We ran HSE06 hybrid DFT on a neutral native Cl interstitial in cubic Sn$_2$F$_3$Cl (space group #198) (supercell size: 24 atoms) and found that its calculated width of the largest electronic gap close to E$_F$ is 1.978 eV, its calculated HOMO-LUMO gap is 1.219 eV, its net spin magnetisation per cell is 1 μ_B and its highest spin magnetic moment among all atomic sites is 0.208 μ_B. We ran r²SCANh on cubic Ra$_2$LuSbO$_6$ (space group #225) and found that its calculated width of the largest electronic gap close to E$_F$ is 4.949 eV and its calculated HOMO-LUMO gap is 4.949 eV. We ran DD-RSH-CAM on monoclinic Ga$_3$Al$_5$P$_5$As$_3$ (space group #8) and found that its calculated width of the largest electronic gap close to E$_F$ is 2.366 eV and its calculated HOMO-LUMO gap is 2.366 eV. When trigonal CdHgSeTe (space group #156) is calculated with r²SCAN0, the calculated width of the largest electronic gap close to E$_F$ is 0.923 eV and the calculated HOMO-LUMO gap is 0.923 eV. When Ta on the Ca site in monoclinic CaV$_2$O$_6$ (space group #12) (dopant: Ta, 16.7%) is calculated with DFT (PBEsol), the calculated width of the largest electronic gap close to E$_F$ is 2.472 eV and the calculated HOMO-LUMO gap is 0.136 eV. We ran HSE06 hybrid DFT on monoclinic PtAgO$_2$ (space group #10) and found that its calculated width of the largest electronic gap close to E$_F$ is 1.579 eV and its calculated HOMO-LUMO gap is 1.579 eV. When Sn substituting for As (next to 4 Al) in InAl3As2Sb2 (space group P3m1) (1 in 8) is calculated with HSE06 hybrid DFT, the calculated width of the largest electronic gap close to E$_F$ is 0.738 eV and the calculated HOMO-LUMO gap is 0.000 eV. We ran evGW0@r²SCAN on a neutral P monovacancy (site 5 of 5) in monoclinic Ba$_2$P$_7$I (space group #11) (supercell size: 40 atoms) and found that its calculated width of the largest electronic gap close to E$_F$ is 1.442 eV and its calculated HOMO-LUMO gap is 1.442 eV. When a neutral K interstitial in RbK2LaBr6 (space group R3) (40-atom cell) is calculated with HSE06 hybrid DFT, the calculated width of the largest electronic gap close to E$_F$ is 5.180 eV, the calculated HOMO-LUMO gap is 0.296 eV, the net spin magnetisation per cell is 1 μ_B and the highest spin magnetic moment among all atomic sites is 0.427 μ_B. When orthorhombic CsNaHgS$_2$ (space group #67) is calculated with HSE06 hybrid DFT, the calculated width of the largest electronic gap close to E$_F$ is 3.436 eV and the calculated HOMO-LUMO gap is 3.436 eV. When Hg on the In site (site 1 of 2) in tetragonal YScIn$_2$N$_4$ (space group #99) (1 in every 8 substituted) is calculated with r²SCAN+rVV10 (remark: doubtful: the moment doesn't fit the electron count, so bands are partly filled on this k-mesh), the calculated width of the largest electronic gap close to E$_F$ is 0.302 eV and the calculated HOMO-LUMO gap is 0.000 eV. We ran DSH on a Cd substitutional (site 1 of 2) in trigonal S (space group #154) (dopant: Cd, 5.56%) and found that its calculated width of the largest electronic gap close to E$_F$ is 2.631 eV and its calculated HOMO-LUMO gap is 2.631 eV. Experimentally, undoped S (orthorhombic, Fddd) has a band gap of 2.6 eV. We ran HSE06 hybrid DFT on a neutral As-on-P antisite (site 3 of 4) in Ga6P4AsSb (space group P3m1) (36-atom cell) and found that its calculated width of the largest electronic gap close to E$_F$ is 0.615 eV and its calculated HOMO-LUMO gap is 0.615 eV. We ran HSE06 hybrid DFT on the neutral Cu interstitial in hexagonal LaPO$_4$ (space group #180) (supercell size: 36 atoms) and found that its calculated width of the largest electronic gap close to E$_F$ is 1.637 eV, its calculated HOMO-LUMO gap is 1.539 eV, its net spin magnetisation per cell is 1 μ_B and its highest spin magnetic moment among all atomic sites is 0.153 μ_B. In the lab, undoped LaPO4 (P21/c) shows a band gap of 8.7 eV. We ran HSE06 hybrid DFT on Pb on the Sr site (10-fold site) in tetragonal Sr$_3$SiO$_5$ (space group #140) (1 in every 12 substituted) and found that its calculated width of the largest electronic gap close to E$_F$ is 4.844 eV and its calculated HOMO-LUMO gap is 4.844 eV. When Ba2Bi2O2Te3 (space group C2/m) is calculated with r²SCAN+SOC, the calculated width of the largest electronic gap close to E$_F$ is 0.871 eV and the calculated HOMO-LUMO gap is 0.871 eV. We ran HSE06+D3(BJ) on PtBr2I2 (space group P-1) and found that its calculated width of the largest electronic gap close to E$_F$ is 1.635 eV and its calculated HOMO-LUMO gap is 1.635 eV. We ran HSE06 hybrid DFT on neutral P on the As site in tetragonal Ga$_5$PAs$_2$Sb$_2$ (space group #119) (supercell size: 30 atoms) and found that its calculated width of the largest electronic gap close to E$_F$ is 0.837 eV and its calculated HOMO-LUMO gap is 0.837 eV. We ran r²SCAN50 on neutral Si on the Sn site (site 2 of 2) in orthorhombic SnSiGe$_2$ (space group #26) (supercell size: 32 atoms) and found that its calculated width of the largest electronic gap close to E$_F$ is 2.389 eV and its calculated HOMO-LUMO gap is 2.389 eV. When CdZn2S2Se (space group R3m) is calculated with optB88-vdW, the calculated width of the largest electronic gap close to E$_F$ is 0.611 eV and the calculated HOMO-LUMO gap is 0.611 eV. We ran DFT (PBEsol) on RbAgI2 (space group I-4m2) and found that its calculated width of the largest electronic gap close to E$_F$ is 2.051 eV and its calculated HOMO-LUMO gap is 2.051 eV. We ran DD-r²SCANH on In substituting for Al (site 4 of 5) in GaAl5P3Sb3 (space group Pm) (1 in 20) and found that its calculated width of the largest electronic gap close to E$_F$ is 1.241 eV and its calculated HOMO-LUMO gap is 1.241 eV. When neutral P on the Ga site (site 3 of 3) in monoclinic Ga$_3$Al$_2$N$_4$P (space group #8) (supercell size: 30 atoms) is calculated with HSEsol, the calculated width of the largest electronic gap close to E$_F$ is 1.470 eV and the calculated HOMO-LUMO gap is 1.470 eV. We ran r2SCAN meta-GGA on a neutral O monovacancy in tetragonal MnGa$_2$O$_4$ (space group #82) (supercell size: 35 atoms) and found that its calculated width of the largest electronic gap close to E$_F$ is 1.750 eV and its calculated HOMO-LUMO gap is 1.750 eV. We ran DD-r²SCANH on a neutral native Te interstitial in monoclinic CdZn$_4$Te$_5$ (space group #8) (supercell size: 30 atoms) and found that its calculated width of the largest electronic gap close to E$_F$ is 1.855 eV and its calculated HOMO-LUMO gap is 1.855 eV. We ran HSE06 hybrid DFT on RbLiSiF6 (space group P312) and found that its calculated width of the largest electronic gap close to E$_F$ is 9.239 eV and its calculated HOMO-LUMO gap is 9.239 eV. When Hf on the Ta site in monoclinic KTaO$_3$ (space group #12) (1 in every 6 substituted) is calculated with HSE06 hybrid DFT, the calculated width of the largest electronic gap close to E$_F$ is 2.893 eV, the calculated HOMO-LUMO gap is 2.703 eV, the net spin magnetisation per cell is 1 μ_B and the highest spin magnetic moment among all atomic sites is 0.535 μ_B. As measured, undoped KTaO3 (perovskite, Pm-3m) has a band gap of 3.6 eV. We ran HSE06 hybrid DFT on Ag2SiS3 (space group P21/c) and found that its calculated width of the largest electronic gap close to E$_F$ is 2.540 eV and its calculated HOMO-LUMO gap is 2.540 eV. We ran HSE06 hybrid DFT on Al on the Cd site (site 1 of 2) in monoclinic MgCd$_2$Zn$_2$O$_5$ (space group #8) (1 in every 10 substituted) and found that its calculated width of the largest electronic gap close to E$_F$ is 1.867 eV and its calculated HOMO-LUMO gap is 0.000 eV. When Te substituting for Si in Lu2Si2O7 (space group C2/m) (1 in 6) is calculated with r²SCAN+SOC, the calculated width of the largest electronic gap close to E$_F$ is 4.041 eV and the calculated HOMO-LUMO gap is 4.041 eV. Experimentally, undoped Lu2Si2O7 (C2/m) has an optical gap of 7.15 eV (10 K, exciton peak in synchrotron VUV luminescence excitation). We ran r²SCAN+D3(BJ)-ATM on monoclinic KAuCdS$_2$ (space group #13) and found that its calculated width of the largest electronic gap close to E$_F$ is 2.406 eV and its calculated HOMO-LUMO gap is 2.406 eV. We ran HSE06 hybrid DFT on a neutral Y monovacancy in monoclinic YAgS$_2$ (space group #12) (supercell size: 32 atoms) and found that its calculated width of the largest electronic gap close to E$_F$ is 2.783 eV and its calculated HOMO-LUMO gap is 0.000 eV.